DFT results

Q: What does r2SCAN+rVV10 give for zincblende BeSe(110) surface (#216)?
A: The surface energy is 0.7 J/m2.

Task: estimate the HSE06 result for monoclinic Cs2Li3Br5 (#12).
Answer: calculated least direct gap 5.70 eV and calculated band gap with spin-orbit coupling 5.57 eV

Task: estimate the r2SCAN+U result for Ca2CrO4 (Pna21) (remark: not an altermagnet).
Answer: spin polarisation of a current along its best direction 0.00 %, largest altermagnetic splitting 0.00 eV and mean altermagnetic splitting 0.000 eV

Q: What does a test of r2SCAN's magnetic order (no splitting calculated) give for monoclinic Gd3BiO3 (#12) (remark: not an altermagnet)?
A: The mean altermagnetic splitting in HSE06 is 0.000 eV.

Task: estimate the the RPA on formation and cohesion (on r2SCAN's orbitals) result for wurtzite-stannite Cu2MgSiS4.
Answer: cohesive energy by the RPA 3.80 eV per atom and formation energy by the RPA -0.889 eV per atom

Q: What does HSE06 give for monoclinic LiLa(CN2)2 (#11)?
A: The calculated least direct gap is 4.37 eV.

Task: estimate the r²SCAN result for Cu8Ag (I4/mmm).
Answer: formation energy 0.0 eV/atom

Task: estimate the r²SCAN result for orthorhombic CrCo6Ga5 (#65).
Answer: shear modulus 92 GPa and Young's modulus 236 GPa

Q: What does r2SCAN+rVV10 give for the (100) surface of galena (PbS)?
A: The surface energy is 0.4 J/m2.

Q: What does r2SCAN+U give for CaLaFeWO6 (Pc)?
A: The net magnetic moment is 0.3 μB/atom.

Q: What does r²SCAN give for cubic Sc3SbTe3 (#221)?
A: The formation energy is -1.2 eV/atom.

Q: What does r²SCAN give for orthorhombic InOF (#70)?
A: The net magnetic moment is 0.0 μB/atom.

Task: estimate the r²SCAN result for Sc5SbTe5 (Cm) (no spin).
Answer: calculated band gap 0.0 eV

Task: estimate the HSE06 result for monoclinic GePN3 (#9).
Answer: calculated band gap 5.3 eV

Task: estimate the r2SCAN+rVV10 result for the (100) surface of RbNa2P (Fm-3m).
Answer: surface energy 0.4 J/m2

Q: What does r²SCAN give for Cs2LiBiF6 (Fm-3m)?
A: The bulk modulus is 38 GPa.

Q: What does the RPA on the volume (on PBEsol's orbitals) give for orthorhombic NaScTiO4 (#26)?
A: The volume by the RPA is 11.05 Å³ per atom.

Q: What does HSE06 give for layered antiperovskite Li7O2Br3 (I4/mmm)?
A: The calculated band gap is 5.9 eV.

Task: estimate the diffusion Monte Carlo on cohesion (with LDA's fixed nodes, against r2SCAN) result for orthorhombic Na3AlAs2 (#72).
Answer: correction by diffusion Monte Carlo to the cohesive energy -0.01 eV per atom

Q: What does r²SCAN give for Al3BN4 (Cm)?
A: The density is 3.30 g/cm³, the energy above competing phases is 259 meV/atom and the cohesive energy is 5.82 eV/atom.

Q: What does r²SCAN give for triclinic Li4P2O7 (#2)?
A: The volume is 11 Å³/atom.
When Li4P2O7 (P21/c) is measured, the volume is 10.96 Å³/atom (diffraction).

Q: What does r2SCAN+U give for Gd3CuO6 (Cmc21)?
A: The bulk modulus is 134 GPa.

Q: What does G0W0 from r2SCAN give for monoclinic CsLi2(OH)3 (#11)?
A: The calculated excess of the least direct gap over the band gap by G0W0, before the exciton is 0.00 eV.

Task: estimate the r²SCAN result for tetragonal VPd15Sn4 (#123).
Answer: volume 16 Å³/atom